| formula | symmetry | case | measured | theory | V/N [Å³/atom] |
|---|---|---|---|---|---|
| Ni4Ir2FeGe | P4/mmm | -0.5% (100) biaxial strain | - | DFT-PBE | 12 |
| Y2Sc6CN | Fm-3m | - | - | DFT-PBE | 21 |
| half-Heusler SnPtTi | F-43m | -1.5% (001) biaxial strain | unstrained SnPtTi (F-43m): volume 19.48 Å³/atom (diffraction) | DFT-PBEsol | 19 |
| Al2Ga2SbAs3 | Amm2 | - | - | GFN1-xTB (tight binding) | 24 |
| 1T-NbTe2 | P-3m1 | - | NbTe2 (C2/m): volume 26.20 Å³/atom (diffraction) | PBE+D3(BJ) | 25 |
| InBP2 | P-4m2 | - | - | DFT-PBEsol | 18 |
| GaSb (gallium antimonide) | - | ε_[001] = +2%, uniaxial | - | DFT-PBEsol | 29 |
| AlCu2Ag | Fm-3m | - | - | DFT-PBEsol | 13 |
| CuSnO2 | Cm | - | - | rVV10 | 15 |
| Al3AgSn | Cm | - | - | DFT-PBE | 20 |
| NbHfPb2O6 | P4/mmm | -1.2% (110) biaxial strain | - | MACE-MPA-0 (machine-learned potential) | 14 |
| V2GeSn | P3m1 | - | - | DFT-PBEsol | 19 |
| Mo7W | P2/m | -0.8% (100) biaxial strain | - | EAM (force field) | 16 |
| WMo3Te8 | Imm2 | - | - | rev-vdW-DF2 | 25 |
| Na2Rb3Br5 | I4/mmm | under 8 GPa | - | SevenNet-l3i5 (machine-learned potential) | 28 |
| InAlSb2 | P3m1 | - | - | revTPSS | 32 |
| In3AlP4 | R3m | - | - | WC | 24 |
| tetragonal chalcocite (copper(I) sulfide) | - | - | volume 15.02 Å³/atom (diffraction) | DFT-r2SCAN | 15 |
| Ru4GeSi3 | R3 | - | - | PET-OMAD-S (machine-learned potential) | 13 |
| TaTiGe2Si2 | C2 | - | - | DFT-PBEsol | 15 |
| CaSO4 (calcium sulfate) | F-43m | under 3 GPa | CaSO4 (Cmcm) at ambient pressure: volume 12.63 Å³/atom (diffraction) | DFT-PBEsol | 24 |
| PtZrSi | F-43m | - | PtZrSi (Pnma): volume 16.17 Å³/atom (295 K, diffraction) | DFT-r2SCAN | 19 |
| GePb2C2 | R3m | under 1.5 GPa | - | rVV10 | 22 |
| Mn3PtNi8 | P4/mmm | - | - | DFT-PBE | 12 |